HSE run on hexagonal Mo₄AlGeC₂ [P6̄m2, #187], ε_biax = +2.4% in the (101̄0) plane finished: calculated band gap = 0.00 eV
HSE run on cubic PbZrO₃ finished: volume = 14.3 Å³ per atom; vs measured: PbZrO3 (Pbam): volume = 14.25 Å³/atom (300 K, diffraction)